Calculated properties

Calculations on Hf2CuGa3 [P3m1] with r²SCAN yield a bulk modulus of 132 GPa.

Calculations on InSn4Bi [C2/m] with r²SCAN yield a bulk modulus of 34 GPa.

With r²SCAN, we obtain for Hf3PbN [Cmcm] a bulk modulus of 121 GPa.

Calculations on orthorhombic Pd3Zn4 [Immm] with r²SCAN yield a bulk modulus of 150 GPa.

Calculations on monoclinic Dy4MgS7 [C2/m] with r2SCAN+rVV10 yield a bulk modulus of 78 GPa.

Calculations on hexagonal BaThN2 [P6_3/mmc] with GGA-PBEsol yield a bulk modulus of 115 GPa.

Calculations on La3TeS2 [P-3m1] with r2SCAN+rVV10 yield a bulk modulus of 76 GPa.

With r²SCAN, we obtain for LiMnCl3 [R-3] a bulk modulus of 34 GPa.

With GGA-PBEsol, we obtain for C49 TiSi2 [Cmcm] a bulk modulus of 142 GPa. When TiSi2 (Fddd) is measured, the bulk modulus is 148.9 GPa (single crystal, Hill average of Nakamura's measured elastic constants).

With r²SCAN, we obtain for orthorhombic YNiSi3 [Cmmm] a bulk modulus of 128 GPa.

Calculations on orthorhombic SrSn3Se4 [Cmmm] with r²SCAN yield a bulk modulus of 51 GPa.

With GGA-PBEsol, we obtain for half-Heusler TiNiSb a bulk modulus of 141 GPa.

Calculations on tetragonal Hf2WSi2 [P4/mbm] with r²SCAN yield a bulk modulus of 191 GPa.

With r²SCAN, we obtain for B2CS [I-42d] a bulk modulus of 220 GPa.

With r²SCAN, we obtain for orthorhombic NbW3Mo2 [Imma] a bulk modulus of 279 GPa.

Calculations on tetragonal LaPdZnSi2 [I-4m2] with r²SCAN yield a bulk modulus of 113 GPa.

Calculations on orthorhombic RuB2 with r²SCAN yield a bulk modulus of 297 GPa. Measurements on it find a bulk modulus of 281 GPa (X-ray diffraction under pressure).

With r²SCAN, we obtain for tetragonal La2ZnO4 [P4_2/ncm] a bulk modulus of 133 GPa.

With r²SCAN, we obtain for monoclinic NaLiZn3O4 [Cm] a bulk modulus of 95 GPa.

Calculations on orthorhombic InGaS3 [Cmc2_1] with r2SCAN+rVV10 yield a bulk modulus of 40 GPa.

Calculations on KTlSiSe3 [C2/m] with r2SCAN+rVV10 yield a bulk modulus of 20 GPa.

With r²SCAN, we obtain for cubic RuRhGa2 [Fm-3m] a bulk modulus of 222 GPa.

With r2SCAN+rVV10, we obtain for GaSI [Pca21] a bulk modulus of 17 GPa.

Calculations on Ruddlesden–Popper Sr3Ti2O7 [I4/mmm] with GGA-PBEsol yield a bulk modulus of 153 GPa.